Computed values

Within PET-OMat-S (machine-learned potential), MgHg3ZnTe5 in Imm2 is found to have a heat of formation of -0.35 eV/atom.
Within r2SCAN, monoclinic ordered Hf0.5Ti0.5Si2 in C2/m, no. 12 (remark: doubtful: it includes the strain energy of another functional's geometry) is found to have a heat of formation of -0.54 eV/atom.
Within r2SCAN, monoclinic CdBiS2Br in C2/m, no. 12 (remark: doubtful: it includes the strain energy of another functional's geometry) is found to have a heat of formation of -0.75 eV/atom.
orthorhombic Ge2N2O in Cmc21, no. 36 was studied in SevenNet-0+D3(BJ) (machine-learned potential), where its heat of formation equals -0.65 eV/atom.
Within PBE, SnAu2Ag4In5 in Cm (remark: doubtful: it includes the strain energy of another functional's geometry) is found to have a heat of formation of -0.03 eV/atom.
As measured, KNbO3 (orthorhombic perovskite, Amm2) has a formation enthalpy of -1336 kJ/mol (powder, 298 K, oxide melt solution calorimetry with thermochemical cycle). Within PBE, rhombohedral KNbO3 is found to have a heat of formation of -2.53 eV/atom.
Al4PAs3 in Pm was studied in r2SCAN, where its heat of formation equals -0.65 eV/atom.
A sheet of PbSnI6 in R3 (1 layer) was studied in PBE+D3(BJ), where its heat of formation equals -0.68 eV/atom.
Within PBE, tetragonal SrCdSi3 in I4mm, no. 107 is found to have a heat of formation of -0.08 eV/atom.
Within SCAN, cubic CsKB6H6 in F-43m, no. 216 is found to have a heat of formation of -0.35 eV/atom.
Within PBE, a 2D sheet of monoclinic ZrPtSb2Br2 in Pm, no. 6 (1-layer) (remark: doubtful: it includes the strain energy of another functional's geometry) is found to have a heat of formation of -0.61 eV/atom.
Within revPBE, monoclinic Li3Al2GaO6 in C2/m, no. 12 is found to have a heat of formation of -2.30 eV/atom.
Within r2SCAN, monoclinic Sc2Al2SiO8 in C2/m, no. 12 (remark: doubtful: it includes the strain energy of another functional's geometry) is found to have a heat of formation of -3.25 eV/atom.
triclinic SnGeSi2O8 in P1, no. 1 was studied in PBE, where its heat of formation equals -2.06 eV/atom.
Within PBE+D3(BJ), a 2D sheet of orthorhombic WS2 in Pmn21, no. 31 (1-layer) is found to have a heat of formation of -0.66 eV/atom.
trigonal B2NP in P3m1, no. 156 was studied in PBEsol, where its heat of formation equals -0.32 eV/atom.
Within LDA, a 2D sheet of 2H-SnS2 (1-layer) (remark: doubtful: it includes the strain energy of another functional's geometry) is found to have a heat of formation of -0.46 eV/atom.
Within PBEsol, rhombohedral HfTaC2 in R-3m, no. 166 is found to have a heat of formation of -0.90 eV/atom.
Cs4BaBr6 in R-3c was studied in r2SCAN (remark: doubtful: it includes the strain energy of another functional's geometry), where its heat of formation equals -2.26 eV/atom.
Within PBEsol, cubic ZnCdIn4O8 in F-43m, no. 216 is found to have a heat of formation of -1.55 eV/atom.
Within MACE-MPA-0 (machine-learned potential), a 2D sheet of monoclinic CrNbS2Se2 in P2/m, no. 10 (1-layer) (remark: doubtful: it includes the strain energy of another functional's geometry) is found to have a heat of formation of -0.69 eV/atom.
Ga2Cu in Fm-3m was studied in PBEsol, where its heat of formation equals -0.12 eV/atom.
Within MACE-MPA-0 (machine-learned potential), Hf3Ti3O in Cm is found to have a heat of formation of -0.79 eV/atom.
Within LDA, TiSiO4 in C2 (remark: doubtful: it includes the strain energy of another functional's geometry) is found to have a heat of formation of -3.10 eV/atom.